Computed values

calcite-type FeBO$_3$ (space group R$\bar{3}$c), gap: own, wavelength: 1150, thickness: 200; r²SCAN+U; calculated height of the onset of absorption above the band gap: 0.08 eV; calculated Kane energy of the transition across the least direct gap: 0.06 eV; refractive index at 1150 nm: 2.20; birefringence at 1150 nm: 0.077 [measured: refractive index 2.1 (calcite type, single crystal, at 525 nm)]
Ca$_2$(CN$_2$)F$_2$ (space group P$\bar{3}$m1); r²SCAN+rVV10; volume: 13.9 Å³ per atom
AgMg2AlS4 (space group I-42m); the Bethe-Salpeter equation for an X-ray absorption spectrum (on r²SCAN's bands); cross-section at the first peak of the S K edge by the Bethe-Salpeter equation: 0.27 Mb
InIrO$_4$ (space group P2/c); r²SCAN; states at Fermi level: 0.369 per eV per atom
BaNi4O8 (space group R-3m); r²SCAN+U; shear modulus: 46 GPa; Young's modulus: 118 GPa
Zr$_5$AlSn$_2$ (space group I4/mcm), (100) surface; PBEsol; work function: 4.08 eV
Tl$_2$Ba$_3$O$_6$ (space group I4/mmm); HSE06; calculated least direct gap: 1.41 eV; calculated band gap with spin-orbit coupling: 0.06 eV
BaBi$_2$Ta$_2$O$_9$ (space group I4/mmm); G0W0 from r²SCAN (with r²SCAN's spin-orbit coupling added); calculated least direct gap by G0W0 with spin-orbit coupling: 3.35 eV; calculated excess of the least direct gap over the band gap by G0W0 with spin-orbit coupling: 0.30 eV
Ag$_2$CdSnTe$_4$ (space group I$\bar{4}$), temperature: 600, bands: hse06, carriers: electrons, doping: 19; r²SCAN's bands fitted to HSE06's (with spin-orbit coupling); band gap of the bands used, in HSE06 with spin-orbit coupling: 0.57 eV
Th5Sn4 (space group P63/mcm); r²SCAN+rVV10; volume: 29.5 Å³ per atom [measured: volume 28.83 Å³/atom (diffraction)]
Ni3InH (space group Pm-3m); r²SCAN; bulk modulus: 183 GPa
Ba$_2$Ti$_6$O$_{13}$ (space group C2/m); r²SCAN+U; largest atomic moment: 0.48 μB; magnetisation: 0.00 T; lead of parallel spins over the best other order: -62 meV per magnetic atom